Computed values

HISS run on tetragonal AgMg2GaO4 (space group No. 121) finished: average volume per atom = 12.5 Å³/atom
DFT-HSE06 run on monoclinic InGa2SbAs2 (space group No. 8) finished: calculated minimum direct band gap = 0.584 eV, directionally averaged hole effective mass (harmonic mean) = 0.085 m_0
DFT-r2SCAN run on CsAuF6 (space group R-3), -3% biaxial strain in the (10-10) plane, other dimensions held finished: E_strained − E_unstrained = 4.313 meV/atom, mean in-plane stress σ∥ (positive = tensile) = -1.443 GPa
DFT-HSE06 run on tetragonal Ga2SiS (space group No. 122) finished: frequency of the highest optical mode at Γ in the computed cell = 413.7 cm-1
OFR2 run on trigonal SiSn (space group No. 156), biaxial ε∥ = +2.4%, (10-10) plane finished: DOS near EF (about ±0.2 eV) = 0.172 states/eV per atom
DFT-PBEsol run on orthorhombic CaNiOS (space group No. 36) finished: E_f = -1.57 eV atom⁻¹
DFT-PBEsol run on Sc3LiIn3Si2 (space group P-62m), on the lattice of Sc3CuIn3Si2 finished: DOS near EF (about ±0.2 eV) = 0.466 states/eV per atom
DFT (LDA) run on rhombohedral SrIrGe2 (space group No. 166), biaxial ε∥ = +2.25%, (0001) plane finished: average volume per atom = 20.7 Å³/atom
DFT-r2SCAN run on trigonal CsMgRhCl6 (space group No. 149) (remark: doubtful) finished: electron band mass = 5.03 m_0
rSCAN run on rhombohedral Mg5Se4Te (space group No. 160) (remark: doubtful: it includes the strain energy of another functional's geometry) finished: E_f = -1.37 eV atom⁻¹
DFT-PBEsol run on hexagonal MoAlB4 (space group No. 191) finished: elastic stiffness constant C33 = 435.3 GPa, elastic stiffness constant C44 = 78.37 GPa, Drude ħω_p (rms average over x, y and z) = 5.834 eV, ab-plane unscreened plasma frequency = 5.727 eV, c-axis unscreened plasma energy = 6.042 eV, orientationally averaged ρλ figure of merit = 8.542 10⁻¹⁶ Ω m²
LDA (VWN) run on monoclinic Rb2InLuS4 (space group No. 10) finished: calculated electronic band gap = 1.29 eV
DFT-HSE06 run on monoclinic Cu2SiS3 finished: calculated electronic band gap = 2.52 eV [observed: band gap = 2.56 eV (powder)]
DFT-r2SCAN run on monoclinic ZrTeS4 (space group No. 10) (remark: doubtful: it includes the strain energy of another functional's geometry) finished: E_f = -0.87 eV atom⁻¹
DFT-HSE06 run on trigonal Ru2CuAl9 (space group No. 164) finished: compression modulus = 139 GPa
DFT-PBEsol run on tetragonal CrSn2 (space group No. 139) (remark: doubtful: it relaxed to a cell whose proportions differ from the given one's by over 8%) finished: average volume per atom = 18.2 Å³/atom [observed: CrSn2 (Fddd): volume = 19.68 Å³/atom (diffraction)]